| Compound | Space group | System | Theory | Remark | Result | experiment |
|---|---|---|---|---|---|---|
| Cd4ZnSe5 | I-4 | - | MACE-MPA-0 (machine-learned potential) | - | volume per atom 28.8 Å³/atom | - |
| orthorhombic Ni4Au5Pd | Cmmm, no. 65 | - | PET-OMat-S (machine-learned potential) | - | enthalpy of formation 0.05 eV/atom | - |
| cubic HfPd3 | Pm-3m, no. 221 | - | BEEF-vdW | - | volume per atom 16.4 Å³/atom | HfPd3 (P63/mmc): volume 15.57 Å³/atom (diffraction) |
| hexagonal RuSc6Se2 | P-62m, no. 189 | - | AM05 | - | near-Fermi-level density of states (DOS, window half-width ≈ 0.2 eV) 1.002 states/eV per atom | - |
| Mg5HgS4Te2 | P3m1 | - | r²SCAN | - | enthalpy of formation -1.16 eV/atom | - |
| hexagonal Os3YB2 | P6/mmm, no. 191 | - | PBEsol | - | bulk modulus B 276 GPa | - |
| B2 plutonium monosulfide | - | - | SevenNet-0 (machine-learned potential) | - | enthalpy of formation -1.68 eV/atom | PuS (Fm-3m): formation enthalpy -105 kcal/mol (298 K) |
| tetragonal Pd12MnHf3 | P4/mmm, no. 123 | - | r²SCAN | - | magnetic moment 0.28 μ_B/atom | - |
| rhombohedral sodium bismuth sulfide | R3m, no. 160 | - | TM | - | effective mass of electrons 0.24 mₑ | - |
| rhombohedral MoWO6 | R3m, no. 160 | -1% biaxial strain in the (0001) plane | HSE06 | - | volume per atom 13.8 Å³/atom | - |
| tetragonal Hg3Mg2Te5 | I-4m2, no. 119 | +1.6% biaxial strain in the (001) plane | CAM-B3LYP | doubtful: the k-mesh, or the interpolation on it, may be too coarse | calculated minimum vertical band gap 3.795 eV | - |
| tetragonal TaAsS | P4/nmm, no. 129 | - | r²SCAN | - | enthalpy of formation -0.31 eV/atom | - |
| ScTaZn4 | P63mc | - | HSE06 | - | volume per atom 15.9 Å³/atom | - |
| tetragonal Al3CuAg2Mo2 | P4mm, no. 99 | - | HISS | - | near-Fermi-level density of states (DOS, window half-width ≈ 0.2 eV) 0.264 states/eV per atom | - |
| 6R-TaS2 | R3m | +3.6% shear strain between [11-20] and [0001] | rev-vdW-DF2 | - | near-Fermi-level density of states (DOS, window half-width ≈ 0.2 eV) 0.577 states/eV per atom; energy difference ΔE with respect to the unstrained lattice 1.320 meV/atom; shearing stress (τ) 0.617 GPa | - |
| monoclinic BiAs2InSe2Te4 | Pm, no. 6 | -1.5% biaxial strain in the (001) plane | LDA | - | calculated E_gap 0.00 eV | - |
| Al7PSb6 | I-4m2 | +0.5% uniaxial strain along [100] | HSE06 | - | calculated E_gap 1.42 eV | - |
| monoclinic Mo3WN4 | C2/m, no. 12 | +2% uniaxial strain along [001] | r²SCAN | - | near-Fermi-level density of states (DOS, window half-width ≈ 0.2 eV) 0.403 states/eV per atom; energy difference ΔE with respect to the unstrained lattice 5.541 meV/atom; applied uniaxial stress (σ > 0 for tension) 9.053 GPa | - |
| CaInAsSe | R3m | - | LDA | - | calculated minimum vertical band gap 0.304 eV | - |
| trigonal BeNa2GeSb2 | P3m1, no. 156 | - | LDA | - | effective mass of electrons 0.27 mₑ | - |
| tetragonal Li2IrMg | I4/mmm, no. 139 | - | mBEEF | doubtful | near-Fermi-level density of states (DOS, window half-width ≈ 0.2 eV) 0.439 states/eV per atom; average v_F 4.874 10⁵ m/s | - |
| LiAc2OsSe6 | Fm-3m | - | BEEF-vdW | without LO-TO splitting | highest phonon wavenumber at q = 0 (without LO–TO splitting) 254 cm^-1 | - |
| cubic ZnSn3S4 | Pm-3m, no. 221 | - | PET-OMat-S (machine-learned potential) | - | volume per atom 23.2 Å³/atom | - |
| orthorhombic MgPbS2 | Pmmn, no. 59 | on the lattice of BaMgS2 | r²SCAN | - | average distance from each atom to its closest neighbor 2.618 Å; average Pb-site bond length (7 nearest neighbors) 3.252 Å | - |
| Ga3Se2S | P3m1 | at 8 GPa | r2SCAN+D3(BJ) | - | calculated minimum vertical band gap 1.704 eV | - |
| tetragonal W4VGe3 | I4/mcm, no. 140 | +1.5% biaxial strain in the (001) plane | v2-sregTM | - | calculated E_gap 0.00 eV | - |
| tetragonal Sn2LaCsO6 | P4/mmm, no. 123 | -1% uniaxial strain along [001] | r2SCAN+rVV10 | - | effective mass of electrons 0.21 mₑ | - |
| orthorhombic C4H11NO2Se | Pmn2_1, no. 31 | on the lattice of C4H11NO2S | rVV10 | - | hole conductivity effective mass (directional harmonic mean) 1.312 mₑ | - |
| KTlCl4 | I41/a | +4.5% biaxial strain in the (100) plane | GW (G0W0@PBE) | - | calculated minimum vertical band gap 4.940 eV | - |
| tetragonal Co3GeTe4 | I-42m, no. 121 | no spin | optPBE-vdW | - | near-Fermi-level density of states (DOS, window half-width ≈ 0.4 eV) 1.098 states/eV per atom | - |
| monoclinic Mn3CoFe2 | P2/m, no. 10 | at 12 GPa | BLYP | - | magnetic moment 0.00 μ_B/atom | - |
| orthorhombic Fe3Sr2O3S2 | Pbam, no. 55 | - | PET-OMat-S (machine-learned potential) | doubtful: it relaxed to a cell whose proportions differ from the given one's by over 8% | volume per atom 15.9 Å³/atom | - |